DFT results

When SiIn (I-4m2) is calculated with PBE, the unit cell dimension a is 5.390 Å, the lattice parameter c is 2.980 Å, the crystal density is 5.481 g/cm3, the ⟨d_NN⟩ is 2.796 Å and the shortest In–X distance (X any atom) is 2.796 Å. When NaMg4Sc (F-43m) is calculated with PBEsol, the unit cell dimension a is 8.398 Å, the crystal density is 1.852 g/cm3, the ⟨d_NN⟩ is 3.126 Å, the shortest Sc nearest-neighbour distance is 3.480 Å and the first-shell Sc bond distance (max.) is 3.637 Å. We ran PBEsol on Y2Sc3N5 (C2/m) ([100] axis strained uniaxially by -0.8%) and found that its unit cell dimension a is 10.79 Å, its lattice constant b is 3.277 Å, its lattice parameter c is 8.024 Å, its crystal density is 5.129 g/cm3, its ⟨d_NN⟩ is 2.265 Å and its shortest N nearest-neighbour distance is 2.241 Å. When Sc3GaN4 (C2/m) (6 GPa) is calculated with PBE, the unit cell dimension a is 10.30 Å, the lattice constant b is 3.125 Å, the lattice parameter c is 5.430 Å, the crystal density is 5.016 g/cm3 and the ⟨d_NN⟩ is 2.188 Å. We ran PBE on rock-salt ScN (Fm-3m) and found that its unit cell dimension a is 4.518 Å, its crystal density is 4.246 g/cm3, its ⟨d_NN⟩ is 2.259 Å, its shortest N nearest-neighbour distance is 2.259 Å and its first-shell N bond distance (max.) is 2.259 Å. Measurements on it find a = 4.509 Å (diffraction) and a density of 4.21 g/cm³ (cubic, theoretical density). When Sn3GeSi2N8 (Imm2) ((010)-plane biaxial strain: -2.4%) is calculated with PBEsol, the unit cell dimension a is 5.832 Å, the lattice constant b is 6.152 Å, the lattice parameter c is 8.289 Å, the crystal density is 6.666 g/cm3, the ⟨d_NN⟩ is 1.925 Å and the shortest Si nearest-neighbour distance is 1.841 Å. We ran PBE+U on Ni3V4O6F6 (C2) and found that its unit cell dimension a is 10.51 Å, its lattice constant b is 7.812 Å, its lattice parameter c is 7.912 Å and its conventional unit-cell parameter β is 129.0 °. When NaCrO2 (C2/m) is calculated with r2SCAN, the unit cell dimension a is 5.119 Å, the lattice constant b is 2.988 Å, the lattice parameter c is 5.567 Å, the crystal density is 4.391 g/cm3, the ⟨d_NN⟩ is 2.095 Å and the conventional unit-cell parameter β is 108.1 °. We ran PBEsol on HfTiO4 (P21/m) and found that its unit cell dimension a is 5.605 Å, its lattice constant b is 3.339 Å, its lattice parameter c is 7.180 Å, its crystal density is 7.634 g/cm3, its ⟨d_NN⟩ is 1.970 Å and its conventional unit-cell parameter β is 110.0 °. In the lab, HfTiO4 (Pbcn) shows a density of 7.21 g/cm³. We ran PBEsol on InGaNSb (R3m) and found that its unit cell dimension a is 3.877 Å, its lattice parameter c is 19.77 Å, its crystal density is 6.200 g/cm3, its ⟨d_NN⟩ is 2.181 Å, its shortest Sb nearest-neighbour distance is 2.567 Å and its first-shell Sb bond distance (max.) is 2.863 Å. When MnNbO2S2 (Pm) (at 8 GPa) is calculated with PBEsol, the unit cell dimension a is 5.013 Å, the lattice constant b is 3.032 Å, the lattice parameter c is 5.176 Å, the crystal density is 5.150 g/cm3 and the ⟨d_NN⟩ is 2.017 Å. When edgarbaileyite (Hg6Si2O7) is calculated with PBE+D3(BJ), the unit cell dimension a is 11.93 Å, the lattice constant b is 7.604 Å, the lattice parameter c is 6.122 Å, the crystal density is 8.806 g/cm3, the ⟨d_NN⟩ is 1.858 Å and the conventional unit-cell parameter β is 111.4 °. In the lab, it shows a = 11.755, b = 7.678, c = 5.991 Å (single crystal, single-crystal X-ray diffraction, on the paper's own axes) and a density of 9.11 g/cm³ (edgarbaileyite, calculated from cell data, X-ray cell). We ran PBEsol on Ge2HfNbO6 (I4mm) (6 GPa) and found that its unit cell dimension a is 5.580 Å, its lattice parameter c is 8.129 Å, its crystal density is 6.727 g/cm3, its ⟨d_NN⟩ is 1.999 Å and its mean distance between the niobium site and the 5 closest atoms is 1.964 Å. We ran PBE on α-quartz GeO2 (P3121) (+0.75% uniaxial strain along [11-20]) and found that its unit cell dimension a is 5.093 Å, its lattice parameter c is 5.760 Å, its crystal density is 4.010 g/cm3, its ⟨d_NN⟩ is 1.767 Å, its shortest O nearest-neighbour distance is 1.767 Å and its first-shell O bond distance (max.) is 1.772 Å. Measurements on unstrained GeO2 (alpha-quartz type, P3221) find a = 4.987, c = 5.652 Å (300 K, diffraction). Measurements on unstrained GeO2 (hexagonal, α-quartz type, P3121) find a density of 4.228 g/cm³. When Ca3Fe2Ge4O14 (P321) is calculated with PBE+U, the unit cell dimension a is 8.289 Å and the lattice parameter c is 4.920 Å. When Ta3WC4 (C2/m) is calculated with PBE, the unit cell dimension a is 10.43 Å, the lattice constant b is 3.144 Å, the lattice parameter c is 5.465 Å, the crystal density is 14.59 g/cm3, the ⟨d_NN⟩ is 2.211 Å and the conventional unit-cell parameter β is 100.0 °.